Calculated properties

Compound	Symmetry	System	Functional	Remark	ω_max(Γ) [cm^-1]	observed
trigonal ordered Ge0.25Si0.75	P3m1	-1% biaxial strain in the (10-10) plane	GFN1-xTB (tight binding)	without LO-TO splitting	456	Ge0.25Si0.75 (diamond-type random alloy, Fd-3m): highest zone-centre phonon = 502 cm⁻¹ (film, 300 K, Raman scattering)
CdCl2-type NiCl2	-	-	vdW-DF-C09	without LO-TO splitting	270	-